Calculated properties

HSE06+D3 run on C14H4S12 (space group P-1, No. 2), P = 4 GPa finished: cell volume per atom = 13 Å³/atom [measured: C14H4S12 (P-1) at ambient pressure: volume = 15.67 Å³/atom (292 K, diffraction)]
MACE-MPA-0 (machine-learned potential) run on CaNiOS (space group Cmc2_1, No. 36) finished: cell volume per atom = 17 Å³/atom
r²SCAN run on Co2Pt2Ni3 (space group C2/m), +0.8% uniaxial strain along [010] finished: cell volume per atom = 12 Å³/atom
PET-OMat-S (machine-learned potential) run on Zn3Hg2STe4 (space group R3m, No. 160) finished: cell volume per atom = 30 Å³/atom